DFT results

WC predicts that a neutral I-site vacancy (6-fold site) in Ba₄BiI₅ [#71] (30-atom supercell) (remark: doubtful) has a net spin magnetization integrated over the cell of 0.000 μ_B and a maximum spin magnetic moment on a single atom of 0.000 μ_B.

r2SCAN gives a Sn-on-As substitution in Sc₄PAsSb₂ [#10] (site fraction 1/4) a unit-cell edge length a of 6.906 Å, a cell parameter along the b axis of 3.981 Å, a unit-cell parameter c of 6.995 Å, an average distance from the impurity site to the 6 nearest atoms of 2.855 Å and a change in average atomic volume of 1.499 %.

LDA gives a Hf-on-Zr substitution in ZrAu₂Al [#225] (site fraction 1/8) (remark: doubtful: it includes the strain energy of another functional's geometry) a substitution energy E_sub of 0.12 eV.

rev-vdW-DF2 gives the (0001) surface plane of MnIr₂Al₄ [#166] (d_slab = 13.4 Å) a work function φ of 4.32 eV.

r2SCAN gives AuZn₅ [#189] a unit-cell edge length a of 4.790 Å and a unit-cell parameter c of 4.380 Å.

revTPSS predicts that K7TaAs4 [Pmn21] has a theoretical widest gap in the density of states around EF of 1.269 eV and a theoretical E_gap (HOMO-LUMO) of 1.269 eV. As measured, it has a band gap of 1.8 eV.

PET-OMat-S (machine-learned potential) predicts that the (010) surface of CaRhBi [Pnma] (4.7 Å film) has an E_surf of 0.48 J/m2.

r²SCAN+D3(BJ)-ATM predicts that a neutral Zr-site vacancy (site 1 of 2) in ordered Hf₀.₂₅Zr₀.₇₅N [#187] (32-atom supercell) has a density of states N(E) averaged over approximately EF ± 0.4 eV of 0.255 states/eV per atom.

PBEsol predicts that Ag substituting for Cu in Cu2ZnSnS4 [I-42m] (1 in 10) has a substitution energy E_sub of 0.49 eV.

HSE06 predicts that Ga2AlAs2Sb [Imm2] has a bulk elastic modulus of 66 GPa.

r²SCAN+rVV10 gives the (010) surface of LaCrS3 [Pnma] (7.5 Å film) a VBM depth below vacuum of 5.41 eV.

PBEsol gives a neutral Ca interstitial in CaAu6Ge2 [P4/mmm] (36-atom cell) a density of states N(E) averaged over approximately EF ± 0.4 eV of 0.311 states/eV per atom.